With TASK, we obtain for chalcopyrite zinc germanium nitride a theoretical band gap of 2.58 eV. Experiment gives ZnGeN2 (Pna21) a band gap of 3.4 eV (photoluminescence).
With DFT-r2SCAN, we obtain for YCu₆O₈Cl (space group Fm3̄m, no. 225) a formation energy of -1.28 eV/atom.
Calculations on TlPb₂BiTe₄ (space group P4/mmm, no. 123) with r²SCAN+rVV10 yield a magnetic moment of 0.00 μB/atom.
Calculations on La8PtTa6MoO32 (space group P1) with DFT-r2SCAN yield a bulk modulus of 137 GPa.
With HSE06+D3, we obtain for Ba(PF6)2 (space group P-421m) a magnetic moment of 0.00 μB/atom.
Calculations on CaMgC₃ (space group P2₁/m, no. 11) with r²SCAN+rVV10 yield a formation energy of -0.05 eV/atom.
Calculations on MgZn3Te4 (space group I-42m) with r²SCAN+rVV10 yield a density of 5.15 g/cm³, an energy above competing phases of 13 meV/atom and a cohesive energy of 2.74 eV/atom.
With r²SCANh, we obtain for K₁₅N₁₆HO₁₆F₃₂ (space group Cm, no. 8) a density of 2.23 g/cm³ and an energy above competing phases of 14 meV/atom.
With DFT-r2SCAN, we obtain for a neutral O monovacancy in SnMo₂O₈ (space group P3̄m1, no. 164) a change of the net moment by a vacancy of 0.00 μB.
Calculations on ZnNiP₂S₆ (space group P2/m, no. 10) with r²SCAN+rVV10 yield a volume of 19.1 Å³/atom.
With DFT-r2SCAN, we obtain for Ta₂ZnN (space group P3̄m1, no. 164) a bulk modulus of 207 GPa.
Calculations on Cu₁₂Hg₆Sn₅SiTe₂₄ (space group C2, no. 5) with HSEsol yield a volume of 29.0 Å³/atom.
With DFT-r2SCAN, we obtain for GdBS₃ (space group Pna2₁, no. 33) a volume of 19.6 Å³/atom.
With HSEsol, we obtain for Mg₃Te₂Se (space group Cc, no. 9) a magnetic moment of 0.00 μB/atom.
Calculations on YFeGe₂O₇ (space group C2/m, no. 12) with r²SCAN+U yield a volume of 12.4 Å³/atom. Experiment gives YFeGe2O7 (P21/m) a volume of 12.26 Å³/atom (diffraction).
Calculations on BaPb2Ti2O7 (space group Imm2) with DFT-r2SCAN yield a magnetic moment of 0.00 μB/atom.
Calculations on Zr6GeSi (space group P-4) with DFT-r2SCAN (remark: the magnetic order is undecided) yield a largest atomic moment of 0.08 μB, a magnetisation of 0.03 T, a size of the spin polarisation at Fermi level of 6 % and a lead of parallel spins over the best other order of 0.0 meV per magnetic atom.
With DFT-r2SCAN, we obtain for LaGa₅Sn (space group P4/nmm, no. 129) a formation energy of -0.36 eV/atom.
With DFT-r2SCAN, we obtain for the (102) surface of Ir6BeGa4Al (space group P21) a surface energy of 1.95 J/m2.
Calculations on La₂Gd₄O₉ (space group C2/m, no. 12) with DFT-HSE06 (remark: the magnetic order is undecided) yield a magnetic moment of 0.00 μB/atom.
Calculations on YMg₅SiH (space group P4/nmm, no. 129) with DFT-r2SCAN yield a magnetic moment of 0.00 μB/atom.
With DFT-r2SCAN, we obtain for CsZr₉Se₁₂ (space group P6̄2m, no. 189) a magnetic moment of 0.00 μB/atom.
Calculations on FeTaSb7(BF4)7F36 (space group Pm) with r²SCAN+rVV10 yield a formation energy of -2.68 eV/atom.
With r²SCAN+U, we obtain for copper titanate (space group P1̄, no. 2) a bulk modulus of 143 GPa.
Calculations on the Y₂BiO₂ (011̄1) surface (space group P3̄m1, no. 164) with DFT-r2SCAN yield a surface energy of 0.62 J/m2.
Calculations on LaO(O₂) (space group Cmcm, no. 63) with DFT-r2SCAN yield a mean surface energy of the equilibrium shape of 0.56 J/m², a share of the equilibrium shape on its main form of face of 47 %, a flatness of the equilibrium shape of 2.37, an elongation of the equilibrium shape of 1.19, a sphericity of the equilibrium shape of 0.78 and a formation energy of a 5 nm particle of -2.231 eV per atom.
With DFT-r2SCAN, we obtain for the NbNi₂Cu₂ (010) surface (space group Cmcm, no. 63) (NM calculation) a surface energy of 1.68 J/m2.
With DFT-r2SCAN, we obtain for Ti₉Ru₁₅Ge₈ (space group F4̄3m, no. 216) a magnetic moment of 0.07 μB/atom.
Calculations on Pt₅SiSb (space group P4/mmm, no. 123) with DFT-r2SCAN (remark: with spin-orbit coupling) yield an energy above competing phases of 57 meV/atom.
With DFT-r2SCAN, we obtain for Ti₂(CN₂)N₂ (space group I4/mmm, no. 139) a magnetic moment of 0.00 μB/atom.
With DFT-r2SCAN, we obtain for Rb₃Li₃Zn₃TeS₅ (space group Imm2, no. 44) an electronic permittivity by r2SCAN of 4.37.
Calculations on SnGe₂ (space group Imma, no. 74) with DFT-r2SCAN yield a density of 5.45 g/cm³, an energy above competing phases of 70 meV/atom, a cohesive energy of 3.60 eV/atom and a states at Fermi level of 0.04 per eV per atom.